C5H8S2 (P21/c): calculated and measured properties

### Volume
| source | value | notes |
|---|---|---|
| r2SCAN+D4 | 9.83 Å³/atom | calculated |
| r2SCAN+rVV10 | 9.65 Å³/atom | calculated |
| lab | 10.20 Å³/atom | 173 K, diffraction |